First-principles data

formula & space group & system & method & remark & result & observed \\
\hline
monoclinic RuGa35N36 & Cm & - & HSE06 & - & calculated band-gap energy 1.18 eV & - \\
monoclinic CrCa9Ba17O27 & Cm & - & PBE0 & the magnetic order is undecided & highest magnetic moment on any atom 3.18 μB; volume magnetization μ0M 0.05 T & - \\
monoclinic Bi3TlCs4 & P21/c & - & r²SCAN+rVV10 & - & area-weighted mean surface energy from the Wulff construction 0.27 J/m²; dominant facet family's share of the equilibrium crystal shape (ECS) area 31 %; flatness of the crystal's equilibrium form 1.05; equilibrium crystal shape (ECS) elongation 1.3; particle sphericity from the Wulff construction 0.92; 5 nm particle formation energy -0.386 eV per atom & - \\
MnGe2Se4 & Pnma & - & r2SCAN & - & net magnetic moment μ 0.00 μB per atom & - \\
Y3RuCu2 & P-3m1 & (11-20) surface, slab: large & r2SCAN & - & Cl adsorption energy (r2SCAN) -2.94 eV; OH adsorption energy using the regularized-restored SCAN (r²SCAN) functional -2.38 eV; r2SCAN adsorption energy of Cl relative to that of OH -0.552 eV & - \\
orthorhombic Hf16Sc7PtN16 & Fmmm & non-spin-polarized & r2SCAN & - & heat of formation -1.49 eV per atom & - \\
orthorhombic Pt3Ta(011) surface & Pmmn & - & r²SCAN+rVV10 & - & γ_surf 2.82 J/m² & - \\
Bi3AsSe3 & P21/m & - & r²SCAN+rVV10 & - & modulus of elasticity in shear 16 GPa; elastic modulus (E) 40 GPa & - \\
orthorhombic Ca7Ge6 & Pnma & - & r2SCAN & - & heat of formation -0.73 eV per atom & - \\
triclinic V8MnBi7O32 & P1 & - & r2SCAN & - & heat of formation -2.11 eV per atom & - \\
LiLaTiO4 & P4/nmm & - & HSE06 & - & V/N 12.2 Å³/atom & volume 12.28 Å³/atom (diffraction) \\
orthorhombic Au3Hf(100) surface & Pmmn & - & r2SCAN & - & work function φ 4.80 eV & - \\
BaBi2O4 & C2/m & - & HSEsol & - & calculated band-gap energy 3.79 eV & - \\
tetragonal Al8Fe4Th & I4/mmm & - & r2SCAN & - & heat of formation -0.35 eV per atom & - \\
monoclinic HfBa2Li2S5 & C2/m & - & r2SCAN & - & r2SCAN electronic dielectric constant 5.18 & - \\
La2Ni2O5 & C2/c & - & HSE06 & - & heat of formation -2.53 eV per atom & - \\
Sr7Cu8MgO16 & C2/m & - & r²SCAN+U & - & net magnetic moment μ 0.00 μB per atom & - \\
tetragonal GaBF4 & I-42m & - & r2SCAN & - & heat of formation -2.61 eV per atom & - \\
orthorhombic Sb3Te(112) surface & Cmcm & - & r²SCAN+rVV10 & - & work function φ 4.42 eV & - \\
orthorhombic Sn3LiTe4 & Cmmm & - & r²SCAN+rVV10 & - & volumetric mass density 6.13 g/cc; E_hull (compound itself excluded from the hull) 11 meV/atom; cohesion energy 3.18 eV per atom; electronic density of states at the Fermi level N(EF) 0.43 per eV per atom & - \\
CaIrO3-type iron(III) oxide & - & - & r²SCAN+U+rVV10 & - & calculated minimum direct band gap 1.84 eV & Fe2O3 (corundum, R-3c): smallest direct gap 2.58 eV (photoelectrochemical spectral response) \\
cubic zirconium monobromide & Fm-3m & non-spin-polarized & r2SCAN & - & volumetric mass density 6.65 g/cc; cohesion energy 3.46 eV per atom; electronic density of states at the Fermi level N(EF) 1.03 per eV per atom & - \\
W3Mo4 & I4/mmm & interstitial H & r2SCAN & - & binding energy of an extra hydrogen atom to the host lattice -0.64 eV; V(host + one H atom) − V(host) 3.1 Å³; total magnetic moment of the cell with one extra H atom relative to the pristine cell 0.00 μB & - \\
cubic AgBa6Na23 & Fm-3m & - & r2SCAN & - & modulus of elasticity in shear 5 GPa; elastic modulus (E) 13 GPa & - \\
orthorhombic VZn2N3 & Cmc21 & neutral vacant Zn site (Va(Zn)) & r2SCAN & - & total magnetic moment change ΔM upon vacancy formation 1.48 μB & - \\
triclinic IrFeSr2O6(100) surface & P-1 & - & r2SCAN & - & γ_surf 1.32 J/m² & - \\
fluorite-type copper dialuminide & - & - & r2SCAN & - & modulus of elasticity in shear 64 GPa; elastic modulus (E) 160 GPa & CuAl2 (I4/mcm): shear modulus 41.4 GPa (4.2 K, ultrasonic pulse-echo); CuAl2 (body-centred tetragonal, I4/mcm): Young's modulus 105 GPa \\
cubic Sn3SrSe4 & Pm-3m & - & r²SCAN+rVV10 & - & volumetric mass density 5.66 g/cc; E_hull (compound itself excluded from the hull) 36 meV/atom; cohesion energy 3.79 eV per atom; electronic density of states at the Fermi level N(EF) 0.01 per eV per atom & - \\
Cr2UO6 & P-31m & - & r²SCAN+U & - & highest magnetic moment on any atom 2.36 μB; volume magnetization μ0M 0.00 T; energetic preference for ferromagnetism over the lowest-lying alternative ordering -39 meV per magnetic atom & - \\
monoclinic gallium(III) oxide & - & - & the study of doping limits (r²SCAN, against HSE06's band edges) & - & n-type doping limit below the CBM -0.829 eV & - \\
cubic MgHo2Te4 & Fd-3m & - & HSE06 & 4f levels left out & calculated band-gap energy 1.29 eV & - \\
monoclinic LaKSiS4 & P21 & - & HSE06 & - & calculated band-gap energy 3.81 eV & - \\